DFT results

[DFT (PBE)] TaP (space group P-6m2), on the lattice of MoP: average DOS within approximately ±0.2 eV of the Fermi level = 0.149 states/eV per atom
[PET-MAD-S 1.6 (machine-learned potential)] AgCuCoSn (space group Pmm2): average volume per atom = 15.0 Å³/atom
[PBE+rVV10L] trigonal Zr₂InS₃ (space group P-3m1, No. 164), P = 0.5 GPa: calculated energy gap = 0.00 eV
[PET-OMAD-S (machine-learned potential)] Na4MgAg (space group I422): bulk modulus B = 15 GPa
[PW91] LaScO3 (space group C2/m) (remark: doubtful: it includes the strain energy of another functional's geometry): E_form = -3.58 eV per atom
[MACE-MPA-0+D3(BJ) (machine-learned potential)] H2Mg2SiO5 (space group Imm2), +2% biaxial strain in the (001) plane, other dimensions held: elastic strain energy = 5.421 meV per atom, mean in-plane stress (negative in compression) = 3.562 GPa
[PBE+U] orthorhombic GdLaCo₄Ni₆ (space group Pmmm, No. 47): E_form = -0.19 eV per atom
[DFT (PBE)] Bi₂Te₂Se, nanosheet, +1% in-plane biaxial strain: calculated minimum vertical band gap = 1.197 eV
[DFT (PBEsol)] hexagonal TaW₄C₅ (space group P-6m2, No. 187), +4.5% (0001) biaxial strain: lattice parameter along the a axis = 3.053 Å, c lattice constant = 13.99 Å, crystallographic density Dx = 14.36 g cm⁻³, mean nearest-neighbour distance = 2.237 Å, d_min(W–first shell) = 2.216 Å, distance from tungsten to the furthest atom in its first coordination sphere = 2.254 Å
[PET-MAD-S 1.6 (machine-learned potential)] orthorhombic Mg₃Ti₂O₇ (space group Cmc2₁, No. 36), biaxially strained by +2.4% in the (001) plane, cell otherwise fixed: elastic strain energy = 12.95 meV per atom, mean in-plane stress (negative in compression) = 8.175 GPa
[DFT (PBEsol)] orthorhombic Ti₂SiGe₃ (space group C222, No. 21), biaxially strained by +2% in the (001) plane, cell otherwise fixed: elastic strain energy = 10.28 meV per atom, mean in-plane stress (negative in compression) = 5.248 GPa
[DFT (LDA)] rhombohedral SrSc₂TiO₆ (space group R3, No. 146): E_form = -3.67 eV per atom
[DFT (LDA)] orthorhombic lead(II) oxide (space group Pmn2₁, No. 31), biaxially strained by +1.6% in the (010) plane, cell otherwise fixed (remark: doubtful): softest optical mode frequency at q = 0 (negative if unstable) = 48.53 1/cm
[DFT (PBEsol)] hexagonal CoAg (space group P-6m2, No. 187), spins antiparallel between neighbouring (10-11) planes: crystallographic density Dx = 10.11 g cm⁻³, mean nearest-neighbour distance = 2.617 Å
[WC] rock-salt barium sulfide (space group Fm-3m, No. 225): average volume per atom = 32.0 Å³/atom; vs observed: volume = 32.58 Å³/atom (diffraction)
[DFT (PBEsol)] orthorhombic AgAuO (space group Cmme, No. 67): conduction-band effective mass = 0.43 mₑ
[DFT (PBEsol)] Sb2PCl (space group P3m1), at 6 GPa: lattice parameter along the a axis = 3.661 Å, c lattice constant = 22.98 Å, crystallographic density Dx = 5.789 g cm⁻³, mean nearest-neighbour distance = 2.742 Å, d_min(P–first shell) = 2.534 Å, distance from phosphorus to the furthest atom in its first coordination sphere = 2.597 Å
[rev-vdW-DF2] orthorhombic CuBiH₄ (space group Cmmm, No. 65), P = 4 GPa: lattice parameter along the a axis = 6.137 Å, b lattice parameter = 6.794 Å, c lattice constant = 3.038 Å, crystallographic density Dx = 7.251 g cm⁻³, mean nearest-neighbour distance = 1.748 Å, d_min(Cu–first shell) = 1.595 Å
[DFT (PBEsol)] insizwaite (platinum dibismuthide): average volume per atom = 25.3 Å³/atom; vs observed: volume = 25.08 Å³/atom (diffraction)
[GFN1-xTB (tight binding)] c-boron nitride, -2% (001) biaxial strain: softest optical mode frequency at q = 0 (negative if unstable) = 1032 1/cm
[HSE06@PBE] bridgmanite (magnesium metasilicate) (space group Pnma, No. 62), -0.75% strain applied along the [100] axis: calculated minimum vertical band gap = 7.967 eV; vs observed: unstrained MgSiO3 (enstatite, Pbca): band gap = 8.8 eV (300 K, normal-incidence specular reflectance)
[SCAN] Sn2ZrTiO6 (space group P4/mmm): harmonic mean of the directional hole effective masses = 0.372 mₑ
[DFT (r2SCAN)] mohite (dicopper tin trisulfide): E_form = -0.43 eV per atom; vs observed: formation enthalpy = -263.8 kJ/mol (powder, measured enthalpy of 2CuS + SnS reaction)
[PET-MAD-S 1.6 (machine-learned potential)] monoclinic hafnium diselenide (space group P2₁/c, No. 14): softest optical mode frequency at q = 0 (negative if unstable) = 37.60 1/cm